First-principles data

GGA-PBEsol predicts that Ti4Mo3Ir in Pmmm (remark: without LO-TO splitting) has a top zone-centre optical mode of 277 cm⁻¹.

r²SCAN predicts that In2CuAg in Pm (remark: without LO-TO splitting) has a top zone-centre optical mode of 157 cm⁻¹.

DFT-LDA gives SrSiO3 (strontium metasilicate) in R-3 (remark: without LO-TO splitting) a top zone-centre optical mode of 783 cm⁻¹.

GGA-PBEsol predicts that ZrAgGa2 in P4/mmm (under 4.5 GPa pressure) (remark: without LO-TO splitting) has a top zone-centre optical mode of 240 cm⁻¹.

PET-OMat-S (machine-learned potential) gives CuCd2Zn3O6 in R3 (remark: without LO-TO splitting) a top zone-centre optical mode of 495 cm⁻¹.

HSE gives RbIn4I5 in I4/m (under biaxial strain of +2.25% in the (001) plane) (remark: without LO-TO splitting) a top zone-centre optical mode of 100 cm⁻¹.

r²SCAN predicts that La2SSeH2 in P-3m1 (on the lattice of Y2SSeH2) (remark: without LO-TO splitting) has a top zone-centre optical mode of 1337 cm⁻¹.

Stillinger-Weber (force field) gives CdHgS2 in R3m (under 3 GPa pressure) (remark: without LO-TO splitting) a top zone-centre optical mode of 390 cm⁻¹.

GGA-PBEsol predicts that 2H-zinc sulphide (under 2 GPa pressure) (remark: without LO-TO splitting) has a top zone-centre optical mode of 349 cm⁻¹. Experimentally, ZnS (F-43m) at ambient pressure has a highest zone-centre phonon of 276.9 cm⁻¹ (inelastic neutron scattering at room temperature).

HISS predicts that RhAu in I41/amd (using the RhPt cell parameters) (remark: without LO-TO splitting) has a top zone-centre optical mode of 246 cm⁻¹.

optPBE-vdW predicts that Ga3AlAs2Sb2 in P3m1 (under biaxial strain of -1% in the (11-20) plane) (remark: without LO-TO splitting) has a top zone-centre optical mode of 341 cm⁻¹.

PET-OMat-S (machine-learned potential) predicts that TiNi2Si2 in I4/mmm (remark: without LO-TO splitting) has a top zone-centre optical mode of 544 cm⁻¹.

DFT-LDA gives WSnS2Se2 in P-6m2 (remark: without LO-TO splitting) a top zone-centre optical mode of 414 cm⁻¹.

GGA-PBEsol gives B2 CoGa in Pm-3m (under biaxial strain of +1% in the (111) plane) (remark: without LO-TO splitting) a top zone-centre optical mode of 250 cm⁻¹.

GGA-PBEsol predicts that SnGe5C2 in Cmm2 (under 2 GPa pressure) (remark: doubtful: the cell's symmetry or starting geometry may have kept it from a lower structure; without LO-TO splitting) has a top zone-centre optical mode of 543 cm⁻¹.

GGA-PBEsol predicts that VOsPt2 in P4/mmm (remark: without LO-TO splitting) has a top zone-centre optical mode of 206 cm⁻¹.

r²SCAN gives 2H delafossite cuprous aluminate (under biaxial strain of -2% in the (11-20) plane) (remark: without LO-TO splitting) a top zone-centre optical mode of 895 cm⁻¹. When unstrained CuAlO2 (rhombohedral delafossite, R-3m) is measured, the highest zone-centre phonon is 767.2 cm⁻¹ (Raman spectroscopy).

HSEsol predicts that TiZnAl in P-6m2 (remark: without LO-TO splitting) has a top zone-centre optical mode of 370 cm⁻¹.

GGA-PBEsol predicts that GaAl2P2Sb in Imm2 (remark: without LO-TO splitting) has a top zone-centre optical mode of 413 cm⁻¹.

PET-OMAD-S+D3(BJ) (machine-learned potential) gives Bi3S3O2 in I4/mmm (remark: without LO-TO splitting) a top zone-centre optical mode of 527 cm⁻¹.

HSE06+D3 gives InGaSe2 in P3m1 (+4.5% [11-20]/[0001] shear strain) (remark: without LO-TO splitting) a top zone-centre optical mode of 272 cm⁻¹.

PET-OMat-S (machine-learned potential) gives Fe3GaAl2 in P4/mmm (-2.4% biaxial strain in the (001) plane) (remark: without LO-TO splitting) a top zone-centre optical mode of 337 cm⁻¹.

GGA-PBEsol gives InGa3AlAs5 in R3m (remark: without LO-TO splitting) a top zone-centre optical mode of 363 cm⁻¹.

r²SCAN predicts that Pb2SnSSe2 in P-3m1 (under biaxial strain of -1% in the (10-10) plane) (remark: without LO-TO splitting) has a top zone-centre optical mode of 206 cm⁻¹.